Computed values

According to DFT (PBEsol), Ca2ZnN2 (space group I4/mmm) has a unit-cell parameter a of 3.550 angstrom and a c-axis length of 12.46 angstrom. When it is measured, a = 3.583, c = 12.658 Å (diffraction).
According to DFT (PBEsol), a Co<sub>Si</sub> center in B20 ruthenium monosilicide (1-in-16 replacement) (remark: doubtful) has a ΔE<sub>sub</sub> of 2.50 eV.
At the PET-OMat-S (machine-learned potential) level, Al substituting for Sn (site 1 of 3) in LaPtSn2 (space group P21/m) (1 in 16) shows a ΔE<sub>sub</sub> of -0.25 eV.
According to r2SCAN meta-GGA, Al substituting for Ga (next to 1 Ga, 1 S and 2 Te) in a sheet of Ga3TeSeS (8.33% Al) (remark: doubtful) has an electron affinity of 3.59 eV.
According to WC, N<sub>4</sub>Ta<sub>2</sub>Zn (space group #227) has a ΔH<sub>f</sub> of -0.90 eV per atom.
According to DFT (PBEsol), Mg<sub>4</sub>SSe<sub>3</sub> (space group #221) has a mean atomic volume of 19.5 A^3/atom.
At the HISS level, a (111)-cut slab of GaMg<sub>3</sub> (~12 Å thick, outermost Ga replaced by Y) shows a density of states within about 0.2 eV of the Fermi energy of 0.543 states/eV per atom.
At the r2SCAN+SOC level, GeHfRh (space group #189) shows a density of states within about 0.2 eV of the Fermi energy of 0.568 states/eV per atom.
At the r2SCAN meta-GGA level, a neutral V<sub>Ga</sub> center (next to 2 N) in AsGa<sub>2</sub>N (space group #8) (32 atoms per supercell) shows a density of states within about 0.4 eV of the Fermi energy of 0.137 states/eV per atom.
At the DFT (PBEsol) level, dicobalt carbide (space group #58) shows a mean atomic volume of 8.8 A^3/atom. In experiments on Co2C (Pnnm), the volume is 9.38 Å³/atom (diffraction).
According to r2SCAN+rVV10, AgIn<sub>9</sub>Ni<sub>5</sub> (space group #157) has a ΔH<sub>f</sub> of -0.18 eV per atom.
According to DFT (PBEsol), FeMn<sub>2</sub> (space group #12) has a bulk modulus B<sub>0</sub> of 318 GPa.
At the r2SCAN meta-GGA level, CdMgS<sub>2</sub> (space group #8) shows a ΔH<sub>f</sub> of -1.22 eV per atom.
At the r2SCAN meta-GGA level, Cr<sub>5</sub>KSe<sub>8</sub> (space group #12) shows a largest local spin magnetic moment μ<sub>spin</sub> of 3.069 μ_B.
At the r2SCAN meta-GGA level, a neutral V<sub>Au</sub> center in AuSc<sub>4</sub>Se<sub>3</sub> (space group #13) (32 atoms per supercell) shows an average displacement of first-nearest-neighbor atoms away from the defect site of -0.013 angstrom and a largest displacement magnitude among host-lattice atoms of 0.064 angstrom.
According to r2SCAN meta-GGA, NiRuSi<sub>3</sub>W (space group #160) has a ΔH<sub>f</sub> of -0.17 eV per atom.